First-principles data

Within r2SCAN, HfZrSbAs [P-3m1] is found to have a cell volume per atom of 22.0 Å^3/atom.

The (110) surface of AgCu5Zn4 [P4/mmm] (6.2 Å film) was studied in r²SCAN+rVV10 (remark: doubtful: the cells may differ in a second way, such as a distortion that only some of them made, so their differences needn't come from the stated change), where its electronic density of states near the Fermi level (within about 0.2 eV) equals 0.305 states/eV per atom.

Within PBEsol, Sn2Si6C2Ge5P [P1] (close pair) is found to have an electronic density of states near the Fermi level (within about 0.4 eV) of 0.177 states/eV per atom.

MgRu₂Ge₂ (100) [I4/mmm, tetragonal] (thickness t = 8.4 Å) was studied in MS-B86bl (remark: doubtful: it includes the strain energy of another functional's geometry), where its surface energy γ equals 1.77 J m⁻².

Within PBEsol, Cd substituting for Ge in Cr3Ge [Pm-3n] (1 in 8) is found to have an electronic density of states near the Fermi level (within about 0.4 eV) of 0.750 states/eV per atom.

Within PET-MAD-S 1.6 (machine-learned potential), FrAuSe (100) [Cmcm, orthorhombic] (thickness t = 3.6 Å) is found to have a surface energy γ of 0.25 J m⁻².

Within MACE-MPA-0 (machine-learned potential), Cs3RbSc4S8 [R3m] is found to have a GH of 25.63 GPa, a polycrystalline Young's modulus (Hill) of 64.90 GPa, an elastic constant C11 of 79.01 GPa, an elastic constant C12 of 29.44 GPa, an elastic constant C13 of 23.01 GPa and an elastic constant C33 of 109.6 GPa.

Neutral chromium on the nickel site (next to 4 Cr and 8 Ni) in CrFeNi₆ [P4/mmm, tetragonal] (32-atom supercell, referenced to the pure elements) was studied in PET-OMat-S (machine-learned potential), where its formation enthalpy equals 0.45 eV.

Neutral cobalt on the tin site in SnCo₃Ge₂ [P6/mmm, hexagonal] (supercell size: 36 atoms) was studied in r2SCAN, where its mean outward displacement of first-shell atoms from the defect site equals -0.090 angstrom and its largest displacement magnitude among host-lattice atoms equals 0.090 angstrom.

Within r²SCAN+rVV10, MnV₂Co₆Ge₃ [Immm, orthorhombic] is found to have a total magnetic moment per atom of 0.92 μB per atom.

Within MACE-MPA-0+D3(BJ) (machine-learned potential), neutral sulfur on the antimony site (site 2 of 2) in Bi₂Sb₂STe₅ [Cm, monoclinic] (30-atom supercell, referenced to the pure elements) is found to have a formation enthalpy of 1.05 eV.

Within r2SCAN, the (110) surface of Sc5ZrRh4 [P4/mmm] (4.5 Å film) is found to have a surface energy γ of 1.50 J m⁻².

Pd₃Au₇ [C2/m, monoclinic] was studied in HSE06, where its electronic density of states near the Fermi level (within about 0.4 eV) equals 0.234 states/eV per atom.

Experimentally, Al4C3 (R-3m) has a band gap of 2.3 eV (single crystal, optical absorption). Within SG4, rhombohedral aluminum carbide is found to have a theoretical maximum gap around the Fermi energy of 1.155 eV and a theoretical electronic gap between occupied and empty levels of 1.155 eV.

NbCoP (010) [Pnma, orthorhombic] (thickness t = 3.6 Å) was studied in r2SCAN, where its surface energy γ equals 2.53 J m⁻².

Within r2SCAN, Zr₃TiTa₂Ge₄ [Amm2, orthorhombic] is found to have a theoretical energy band gap of 0.00 eV.

Y₅ScAl₄ [P4/mmm, tetragonal] was studied in BEEF-vdW (remark: doubtful: it includes the strain energy of another functional's geometry), where its formation energy per atom equals -0.33 eV per atom.

Fe2Pt3 [Fdd2] was studied in r²SCAN+rVV10, where its total magnetic moment per atom equals 1.56 μB per atom.

A substitutional tin impurity at the antimony site in chalcopyrite ZnGeSb₂ (on 1 of 16 sublattice sites) was studied in HSE06, where its theoretical maximum gap around the Fermi energy equals 0.291 eV and its theoretical electronic gap between occupied and empty levels equals 0.000 eV.

Within PBEsol, Sr₃MgAg₈ [Cm, monoclinic] is found to have an electronic density of states near the Fermi level (within about 0.4 eV) of 0.506 states/eV per atom.

A sheet of Mo4TeSe2S5 was studied in WC (remark: doubtful), where its E_vac − E_CBM equals 3.80 eV.

Within r²SCAN+SOC, RhPt (110) [I4₁/amd, tetragonal] (thickness t = 6.8 Å) is found to have a WF of 4.76 eV.

Within PBEsol, Sn₃Ge₁₂Si [Pm, monoclinic] is found to have a theoretical electronic gap between occupied and empty levels of 0.000 eV.

Within HSE12, a neutral oxygen interstitial in Hf₂Zr₂TaS₁₀ [P-3m1, trigonal] (supercell size: 45 atoms) is found to have an electronic density of states near the Fermi level (within about 0.4 eV) of 0.157 states/eV per atom.

CoSi [Pnma] was studied in r²SCAN+rVV10, where its cell volume per atom equals 11.3 Å^3/atom.

Within BLYP+D3(BJ), a substitutional nitrogen impurity at the oxygen site in sodium peroxide [P6₃/mmc, hexagonal] (on 1 of 16 sublattice sites) is found to have a total spin magnetic moment of the cell of 1 Bohr magnetons and a largest single-site spin moment (m_max) of 0.673 Bohr magnetons.

Y₃RhAl₃Sn₂ (10-10) [P-62m, hexagonal] (thickness t = 12.4 Å) was studied in HSE06, where its theoretical energy band gap equals 0.00 eV.

A neutral Hf-on-Nb antisite in HfNbN2 [Pbcm] (32-atom cell) was studied in r2SCAN, where its mean outward displacement of first-shell atoms from the defect site equals 0.014 angstrom and its largest displacement magnitude among host-lattice atoms equals 0.032 angstrom.

The (100) surface of ZrInAl2 [I-4m2] (8.0 Å film) was studied in PBEsol, where its WF equals 4.24 eV.

Within r²SCAN+D3(BJ), Zr2TaSe6 [R-3] is found to have a cell volume per atom of 24.1 Å^3/atom.

Y₄RuSe₃ [Cmmm, orthorhombic] was studied in vdW-DF, where its theoretical energy band gap equals 0.00 eV.

Mo substituting for Zr in Ba2ScZrO6 [Fm-3m] (1 in 4) was studied in r2SCAN, where its lattice parameter a equals 8.334 angstrom, its avg. dopant–NN distance (6 neighbors) equals 1.936 angstrom and its volume change per atom equals -1.984 %.